Calculated properties

We ran PBEsol on Hf5MnRh4 [P4/mmm] and found that its mean atomic volume is 16.5 Å3/atom.
When Cu2Pt2Zr3Hf5 [Cm] is calculated with r2SCAN, the mean atomic volume is 19.2 Å3/atom.
We ran rVV10 on NiOF3 [C2/m] (ε_[010] = -2.4%, uniaxial) and found that its mean atomic volume is 12.1 Å3/atom.
We ran r²SCAN-L on InAl5P3Sb3 [P3m1] and found that its mean atomic volume is 25.4 Å3/atom.
We ran r2SCAN on HfPt6Ag [Cmmm] (Cmmm order) and found that its mean atomic volume is 15.9 Å3/atom.
We ran SevenNet-l3i5 (machine-learned potential) on Mg2Zn6SeSTe6 [Cm] and found that its mean atomic volume is 28.5 Å3/atom.
We ran HSE06 on GaCu2AsSe4 [I-4] and found that its mean atomic volume is 23.4 Å3/atom.
When ZnPbIn2Cl6 [R-3] is calculated with MACE-MPA-0 (machine-learned potential), the mean atomic volume is 29.6 Å3/atom.
When BaAgAuSiTe3Se [P1] is calculated with HSE06, the mean atomic volume is 31.8 Å3/atom.
We ran HSE06 on K2NaTiOF5 [I4mm] and found that its mean atomic volume is 14.7 Å3/atom.
We ran r2SCAN on Zn2Pt3V [P4/mmm] (biaxial ε∥ = -0.8%, (001) plane) and found that its mean atomic volume is 14.1 Å3/atom.
We ran PBEsol on D019 Ti3Sn [P63/mmc] (-1% biaxial strain in the (0001) plane) and found that its mean atomic volume is 17.1 Å3/atom.
When C6H9N3O2 [P21] is calculated with rVV10, the mean atomic volume is 8.7 Å3/atom. Experimentally, C6H9N3O2 (P21) has a volume of 8.97 Å³/atom (diffraction).
We ran PBEsol on MnCa2S3 [C2/m] (4 GPa) and found that its mean atomic volume is 19.1 Å3/atom.
When Cd2Cu2Cs2Se3S [Cm] is calculated with HSE06, the mean atomic volume is 30.2 Å3/atom.
We ran PET-OMat-S (machine-learned potential) on ordered NiGe0.5Si0.5 [P4/nmm] (biaxial ε∥ = -3%, (001) plane) and found that its mean atomic volume is 12.0 Å3/atom.
When Fe2MnScC [P4/mmm] is calculated with PET-OMat-S (machine-learned potential), the mean atomic volume is 11.5 Å3/atom.
When Al6Co5Pt [Cmmm] (2 GPa) is calculated with PET-OMat-S (machine-learned potential), the mean atomic volume is 12.0 Å3/atom.
When SnAuCu [I4/mmm] (biaxial ε∥ = +1%, (001) plane) is calculated with LDA, the mean atomic volume is 17.4 Å3/atom.
We ran HSE06 on sodium ferrate(V) (Na3FeO4) [I4/mmm] (remark: not the ground state) and found that its mean atomic volume is 13.3 Å3/atom.
When ordered Hf0.6Zr0.4N [C2/m] is calculated with PET-OMAD-S (machine-learned potential), the mean atomic volume is 11.5 Å3/atom.
We ran PBEsol on TiTa2Hf3N6 [P3m1] and found that its mean atomic volume is 10.7 Å3/atom.
When In6AgBa [P4/mmm] is calculated with BEEF-vdW, the mean atomic volume is 30.0 Å3/atom.
We ran GFN1-xTB (tight binding) on Zr4PSe5 [C2/m] (biaxial ε∥ = +0.8%, (001) plane) and found that its mean atomic volume is 23.8 Å3/atom.
We ran BLYP on ZnCdMg4S6 [P2/m] and found that its mean atomic volume is 19.0 Å3/atom.
We ran PET-OMat-S (machine-learned potential) on GaAlBi2 [Pmm2] (+1.5% biaxial strain in the (001) plane) and found that its mean atomic volume is 34.3 Å3/atom.
When B2Al3InN6 [P1] is calculated with PET-OMAD-S (machine-learned potential), the mean atomic volume is 9.4 Å3/atom.
When RhNiTi4 [P4/mmm] is calculated with SevenNet-0 (machine-learned potential), the mean atomic volume is 15.1 Å3/atom.
We ran r²SCAN+SOC on L12-ordered Cu3Ag and found that its mean atomic volume is 12.9 Å3/atom.
We ran SevenNet-0 (machine-learned potential) on BiPd2Y [Pm-3m] and found that its mean atomic volume is 21.7 Å3/atom.
We ran r2SCAN on monoclinic fergusonite lutetium niobate and found that its mean atomic volume is 11.9 Å3/atom.
When NbGeSi2O8 [Pm] is calculated with r2SCAN, the mean atomic volume is 9.1 Å3/atom.